- CoTaTe₃ in P2₁/m: r²SCAN+rVV10 density ρ 7.99 g/cm3, decomposition energy ΔEd (compound minus competing phases) 44 meV per atom, E_coh 4.47 eV atom⁻¹, DOS at EF 0.31 per eV per atom
- Sr₃Al₂P₄ in C2/c: an estimate of Ce³⁺'s light (r²SCAN+U ΔSCF and a learned potential's force constants, scaled to measurement) predicted energy of the 5d–4f luminescence of Ce³⁺ 1.86 eV
- SrAg₆Ga₂ in P4/mmm: r²SCAN+rVV10 elongation of the equilibrium crystal shape 1.01, Wulff shape flatness 1, relative area of the most exposed facet family in the Wulff construction 31 %, weighted surface energy of the Wulff shape 1.119 J/m2, E_f of a 5 nm nanoparticle 0.000 eV atom⁻¹, sphericity of the Wulff shape 0.97
- Nd₃S₂Br₅ in Pnma: r²SCAN+rVV10 density ρ 5.37 g/cm3, decomposition energy ΔEd (compound minus competing phases) -1 meV per atom
- monoclinic FeAsO4 in P21/c, (011) surface: r²SCAN+U surface energy σ 0.74 J/m2
- Mn3Al5 in P4/mmm: DFT-r2SCAN volume 14.2 Å³ per atom
- NaCl-type lanthanum monoarsenide: r²SCAN+rVV10 density ρ 6.03 g/cm3, decomposition energy ΔEd (compound minus competing phases) -270 meV per atom, E_coh 5.48 eV atom⁻¹, DOS at EF 0.02 per eV per atom [measured: cohesive energy = 1039 kJ/mol (heats of formation)]
- eta6-Cu5Sn4 in C2: r²SCAN+rVV10 G-modulus 46 GPa, modulus of elasticity in tension 119 GPa
- NaSbBr₄ in P2/c, neutral bromine vacancy, Br-rich chemical potentials: r²SCAN+rVV10 energy of formation 2.15 eV
- Sc2CuSi in P21/m: DFT-r2SCAN net magnetization 0.20 μB/atom
- ZrCuSiAs-type LaZnAsO in P4/nmm: DFT-HSE06 calculated minimum direct band gap 1.31 eV, calculated fundamental gap including spin–orbit effects 1.19 eV [measured: band gap = 1.5 eV (tetragonal ZrCuSiAs-type, quoted from earlier work)]
- SnTa2O6 in C2/c, interstitial Zn: r²SCAN, against HSE06's band edges min(ET − EV, EC − ET) for the deepest defect level 0.49 eV
- GaBO3 in P3121: DFT-HSE06 net magnetization 0.00 μB/atom
- Sc₃As₂Se in Immm: DFT-r2SCAN elongation of the equilibrium crystal shape 1, Wulff shape flatness 1.02, weighted surface energy of the Wulff shape 0.68 J/m2, E_f of a 5 nm nanoparticle -1.596 eV atom⁻¹, sphericity of the Wulff shape 0.81
- AgCuHgSiS4 in I-4: DFT-r2SCAN calculated Eg 0.62 eV
- Bi₇VSb₂₄S₄₈ in Cm: r²SCAN+rVV10 volume 24.8 Å³ per atom